According to PET-MAD-S 1.6 (machine-learned potential), Ga3PAsSb (P3m1, No. 156) (+2% [0001] uniaxial strain) has an average volume per atom of 24.2 A^3/atom.

According to DFT (LDA), GeO (P6_3mc, No. 186) has an average volume per atom of 14.6 A^3/atom.

At the MACE-MPA-0 (machine-learned potential) level, Co2Al3 (P-3m1) shows an average volume per atom of 13.7 A^3/atom.

At the r2SCAN+D3(BJ) level, C6H2Br2N2O (P2_12_12_1, No. 19) (4 GPa) shows an average volume per atom of 11.7 A^3/atom. Measurements on C6H2Br2N2O (P212121) at ambient pressure find a volume of 13.87 Å³/atom (200 K, diffraction).